First-principles data

We ran rVV10 on C8H4Cl2N2 (space group C2/c) (at 8 GPa) and found that its lowest optical phonon at the zone centre (negative if imaginary) is 70.91 cm⁻¹.
When CaMg3Hf4Co6 (space group Pm, No. 6) is calculated with r²SCAN, the mean distance from the Ca site to its 13 nearest neighbours is 2.958 Å.
We ran HLE17 on H2Ca2O3 (space group P-3m1, No. 164) (uniaxial ε_[11-20] = +1.6%, ε_⊥ = 0) and found that its computed smallest direct gap is 5.375 eV.
We ran r²SCAN on C15b MgLaNi4 (biaxial ε_∥ = -1.5%, (001) plane) and found that its volume is 14.6 Å³/atom.
When RhCo3Ni2Pt6 (space group I4/mmm, No. 139) is calculated with MACE-MPA-0 (machine-learned potential), the elastic constant C44 is 128.2 GPa, the Poisson's ratio (Hill average) is 0.313, the longitudinal speed of sound in a polycrystal is 4.864 km/s, the transverse speed of sound in a polycrystal is 2.537 km/s and the elastic Debye temperature is 352.4 K.
When SbP5 (space group Cm, No. 8) (biaxial ε_∥ = -3%, (001) plane) is calculated with rev-vdW-DF2, the density of states within about 0.2 eV of the Fermi level is 0.179 states/eV per atom, the energy relative to the unstrained cell is 15.60 meV/atom and the mean in-plane stress, positive in tension is -4.152 GPa.
When ZrCo2Ga (space group Fm-3m, No. 225) (in the unit cell of ZrPd2Ga) is calculated with HSE06, the computed band gap is 0.00 eV.
When Fe2TeSeS2 (space group Pm) (+3% biaxial strain in the (100) plane) is calculated with GGA-PBEsol, the energy relative to the unstrained cell is 22.32 meV/atom and the mean in-plane stress, positive in tension is 7.464 GPa.
We ran WC on AgSnSb (space group P3m1, No. 156) (biaxial ε_∥ = +0.5%, (0001) plane) and found that its density of states within about 0.2 eV of the Fermi level is 0.472 states/eV per atom and its mean Fermi velocity is 8.463 10⁵ m/s.
We ran rev-vdW-DF2 on Ba4SiGe3 (space group Cm, No. 8) (+0.8% uniaxial strain parallel to [010]) and found that its density of states within about 0.2 eV of the Fermi level is 0.351 states/eV per atom.
We ran HSE12s on TaN (space group P-62m, No. 189) (+3% uniaxial strain parallel to [1-100]) (remark: doubtful: the average over energy may be far from the value at the Fermi level itself, and can even change the other way) and found that its density of states within about 0.2 eV of the Fermi level is 0.073 states/eV per atom.
We ran HISS on CoNi4Cu4In3 (space group P3m1) (at 3 GPa) and found that its computed band gap is 0.00 eV.
We ran GGA-PBEsol on La2Bi4O8BrCl (space group I4/mmm, No. 139) and found that its bulk modulus is 69 GPa.
We ran rev-vdW-DF2 on AlInS3 (space group R3m, No. 160) (remark: doubtful: two programs disagree under rev-vdW-DF2) and found that its computed band gap is 1.52 eV.
When hexagonal GeO2 is calculated with HSE06, the computed band gap is 5.54 eV. Experimentally, it has a band gap of 6.6 eV (hexagonal, quartz type).
When LaAg5Se4 (space group C2/m, No. 12) (biaxial ε_∥ = +0.8%, (100) plane) is calculated with GGA-PBEsol, the computed band gap is 0.00 eV.
We ran PET-OMat-S (machine-learned potential) on RhCo2CuAl4 (space group R-3m, No. 166) and found that its elastic constant C44 is 47.30 GPa, its Poisson's ratio (Hill average) is 0.346, its longitudinal speed of sound in a polycrystal is 5.963 km/s, its transverse speed of sound in a polycrystal is 2.891 km/s and its elastic Debye temperature is 416.2 K.
We ran r²SCAN+D3(BJ) on AgSb2F12 (space group P-1, No. 2) and found that its volume is 14.1 Å³/atom. In experiments on it, the volume is 14.65 Å³/atom (diffraction).
When La3CoAlS7 (space group P63, No. 173) (ferromagnetic order) is calculated with GGA-PBEsol, the largest spin moment on one atom is 0.766 μB.
When SnGe5SeTe5 (space group Cm) is calculated with GGA-PBEsol, the volume is 26.2 Å³/atom.
We ran r²SCAN on La2NiLiGe4 (space group Amm2, No. 38) and found that its volume is 19.9 Å³/atom.
When PbCdSTe (space group R3m, No. 160) (under 0.5 GPa pressure) is calculated with vdW-DF-cx, the volume is 26.6 Å³/atom.
We ran HSE03 on Zr4PdPtNi2Si4 (space group Pm, No. 6) and found that its computed band gap is 0.83 eV.
When C10H24P2O4 (space group C2/m, No. 12) (-2% uniaxial strain parallel to [001]) is calculated with r²SCAN+D3(BJ), the computed smallest direct gap is 3.856 eV.